First-principles data

NbW2AlC2 in P63/mmc, on the lattice of ZrW2AlC2 by HSE06 (remark: doubtful: the average over energy may be far from the value at the Fermi level itself, and can even change the other way) -> density of states within about 0.4 eV of the Fermi level 0.425 states/eV per atom
güggenite (Cu2MgO3) by MACE-MPA-0 (machine-learned potential) -> volume 10 Å³ per atom [experiment: volume = 9.94 Å³/atom (diffraction)]
MgZn2Hg2Te5 in Imm2 by PBEsol -> formation energy -0.4 eV per atom
orthorhombic CoNi in Pmma, at 20 GPa by r2SCAN-L -> density of states within about 0.2 eV of the Fermi level 0.861 states/eV per atom, mean Fermi velocity 3.045 10⁵ m/s, spin polarisation near the Fermi level -69.71 %, largest spin moment on one atom 1.715 μB [experiment: CoNi (Fm-3m) at ambient pressure: ordered moment = 1.8 μB (for Co, neutron diffraction)]
BaWSe3 in Pm-3m by PBEsol (remark: without LO-TO splitting) -> highest zone-center phonon frequency 234 cm⁻¹
wolframite nickel tungsten oxide, +4.5% uniaxial strain along [010] by r2SCAN (remark: doubtful) -> hole mass (harmonic mean over directions) 1.083 m_e
TiRhAgAl in I-4m2 by r2SCAN+rVV10 -> volume 15 Å³ per atom
monoclinic Ge2SeTe in P2_1/m, +1.12% shear strain between [100] and [010] by rev-vdW-DF2 -> calculated smallest direct gap 0.275 eV
orthorhombic Bi (elemental bismuth) in Pnma, at 2 GPa by optPBE-vdW -> volume 33 Å³ per atom [experiment: Bi (R-3m) at ambient pressure: volume = 35.38 Å³/atom (diffraction)]
HfSnPtTe6 in Cm by sX-LDA -> calculated band gap 0.3 eV
orthorhombic Al4IrNi2Pt in Amm2 by r2SCAN -> formation energy -0.9 eV per atom
monoclinic Co2Ni6Pd in C2/m by PBEsol -> volume 11 Å³ per atom